Compound, Symmetry, Case, expt., Functional, Remark, Result
Mn-Fe-Pt-Ni compound MnFePtNi5, "Immm, no. 71", +1% [001] uniaxial strain, -, PBEsol, -, magnetic moment 1.20 μB per atom
FeCoNi, Amm2, +3% biaxial strain in the (001) plane, -, MACE-MPA-0 (machine-learned potential), -, total energy per atom referenced to zero strain 18.21 meV per atom; direction-averaged in-plane stress σip (positive for tension) 8.013 GPa
Mg2TiHfO6, R3, -, -, MACE-MPA-0 (machine-learned potential), -, atomic volume 11.2 Å³/atom
MgZn3S4 (magnesium zinc sulfide), "P3m1, no. 156", biaxially strained by +3% in the (0001) plane, -, PBE, -, atomic volume 21.9 Å³/atom
hexagonal diamond Si, -, -, Si (Fd-3m): volume 20.02 Å³/atom (diffraction), SCAN, -, atomic volume 20.0 Å³/atom
K2MgC2O6, R-3m, -, "density 2.671 g/cm³ (single crystal), a = 5.155, c = 17.31 Å (298 K, synchrotron powder XRD)", PBEsol, -, "density ρ 2.806 g/cc; mean nearest-neighbor separation 1.626 Å; cell parameter a 5.153 Å; c 17.18 Å; ⟨dNN⟩ (Mg site, 6-fold coordination) 2.091 Å"
IrPtGeSi, "P21/m, no. 11", -1.5% [010] uniaxial strain, -, PBEsol, -, atomic volume 15.1 Å³/atom
Ru-Mo-Pd compound RuMo2Pd, "P4/mmm, no. 123", same cell size and shape as RuFe2Pd, -, PBEsol, -, "mean nearest-neighbor separation 2.547 Å; ⟨dNN⟩ (Mo site, 14-fold coordination) 2.733 Å"
LaAlO3 (lanthanum aluminum oxide), "P3m1, no. 156", -, "LaAlO3 (R-3c): band gap 5.6 eV (single crystal, optical measurement)", PBE, -, calculated band gap Eg 2.02 eV
SnSi3C2Ge2, "Cmm2, no. 35", under an applied pressure of 2.5 GPa, -, SCAN, -, electronic density of states near the Fermi level (within about 0.2 eV) 0.191 states/eV per atom
Ru-Co-Ni compound Ru3Co3Ni, "R3m, no. 160", -1.5% [0001] uniaxial strain, -, PBEsol, -, electronic density of states near the Fermi level (within about 0.2 eV) 1.425 states/eV per atom; spin polarization near the Fermi level -22.94 %; maximum site-projected spin moment 1.401 Bohr magnetons; total energy per atom referenced to zero strain 3.835 meV per atom; uniaxial normal stress (compression negative) -6.798 GPa
Sn3C, P3m1, -, -, vdW-DF-C09, -, electronic density of states near the Fermi level (within about 0.2 eV) 0.532 states/eV per atom; Fermi velocity averaged over the Fermi surface 5.961 10⁵ m/s
Mo-Ga compound MoGa4, "Immm, no. 71", -, -, PBE, -, electronic density of states near the Fermi level (within about 0.2 eV) 0.279 states/eV per atom
zinc-blende SiC, -, under an applied pressure of 4 GPa, "SiC (3C, F-43m) at ambient pressure: electronic permittivity 6.52 (index squared extrapolated to zero photon energy, refractive index extrapolation); SiC (cubic, F-43m) at ambient pressure: refractive index 2.65 (at 589 nm); SiC (hexagonal (synthetic moissanite), P63mc) at ambient pressure: size of the birefringence 0.043 (single crystal, at 589 nm)", PBE, -, "mean clamped-ion dielectric constant 6.954; n_avg (long-wavelength limit, mean over directions) 2.637; refractive index difference ne − no 0.000"
CuGaSiO4, "Cc, no. 9", "+1% biaxial strain parallel to (001), zero out-of-plane strain", -, r2SCAN, doubtful, directionally averaged hole effective mass (harmonic mean) 4.481 m_0
NbMo3Se2Te6, Imm2, -, -, rVV10, -, heat of formation -0.30 eV/atom
EuTiO3, Pm-3m, -, "a = 3.905 Å (cubic perovskite), density 6.952 g/cm³ (perovskite type, X-ray cell volume)", PBEsol, -, cell parameter a 3.879 Å; density ρ 7.052 g/cc; mean nearest-neighbor separation 2.100 Å; smallest first-neighbour distance of titanium 1.939 Å; maximum distance from Ti to its first-shell neighbors 1.939 Å
Ga2BAs3, "Imm2, no. 44", biaxially strained by -3% in the (010) plane, -, MACE-MPA-0 (machine-learned potential), -, softest optical mode frequency at q = 0 (negative if unstable) 77.99 1/cm
Li2TaNbO6 (lithium tantalum niobium oxide), "Amm2, no. 38", -, -, PBEsol, -, atomic volume 13.9 Å³/atom
L12 NbRu3, -, biaxially strained by -0.8% in the (001) plane, -, PBEsol, -, atomic volume 14.2 Å³/atom
In2PbP2 (indium lead phosphide), "Cmcm, no. 63", +1.6% [100] uniaxial strain, -, PBEsol, "doubtful: the k-mesh, or the interpolation on it, may be too coarse", electronic density of states near the Fermi level (within about 0.2 eV) 0.316 states/eV per atom
Co2HfSi2 (cobalt hafnium silicide), "I4/mmm, no. 139", +1.6% [001] uniaxial strain, -, PBEsol, -, atomic volume 13.0 Å³/atom
Ru-Cu compound Ru3Cu, "Pmm2, no. 25", same cell size and shape as Ru3Pt, -, PBEsol, -, electronic density of states near the Fermi level (within about 0.2 eV) 1.322 states/eV per atom; Fermi velocity averaged over the Fermi surface 2.654 10⁵ m/s
Li-Pd-Pb compound LiPd2Pb, "Fm-3m, no. 225", same cell size and shape as LiPd2Ge, -, AM05, -, electronic density of states near the Fermi level (within about 0.2 eV) 0.346 states/eV per atom; Fermi velocity averaged over the Fermi surface 9.359 10⁵ m/s; elastic stiffness c11 251.9 GPa; elastic stiffness c12 261.4 GPa; elastic stiffness c44 76.69 GPa
Co-Zn compound Co3Zn2, "R-3m, no. 166", "spin-polarized, FM", -, PBE, -, electronic density of states near the Fermi level (within about 0.4 eV) 0.946 states/eV per atom; spin polarization near the Fermi level -56.36 %; maximum site-projected spin moment 1.556 Bohr magnetons
cubic AlSb, -, same cell size and shape as GaSb, "unstrained AlSb (zincblende, F-43m): smallest direct gap 2.22 eV", PBEsol, -, calculated lowest direct bandgap 1.655 eV
Al2NP, P3m1, -0.5% biaxial strain in the (0001) plane, -, PBEsol, without LO-TO splitting, highest phonon wavenumber at q = 0 (without LO–TO splitting) 645 1/cm
α-cristobalite-like CO2, P41212, -3.6% biaxial strain in the (001) plane, -, r2SCAN, -, directionally averaged hole effective mass (harmonic mean) 1.410 m_0; total energy per atom referenced to zero strain 25.18 meV per atom; direction-averaged in-plane stress σip (positive for tension) -14.48 GPa
Fe3SSe2, "P-6m2, no. 187", -1.6% [1-100] uniaxial strain, -, PBE, -, magnetic moment 1.08 μB per atom
YCd4SbO4, P4/mmm, at 7.5 GPa, -, HSE06, -, calculated lowest direct bandgap 1.057 eV
TaNbO5 (tantalum niobium oxide), "P2/m, no. 10", -, -, r2SCAN, doubtful, directionally averaged hole effective mass (harmonic mean) 4.616 m_0
wurtzite ZnTe, "P63mc, no. 186", -3% [0001] uniaxial strain, "ZnTe (P63mc): band gap 2.3 eV (nanostructure, micro-photoluminescence of single nanowires at room temperature)", PBEsol, -, calculated lowest direct bandgap 1.140 eV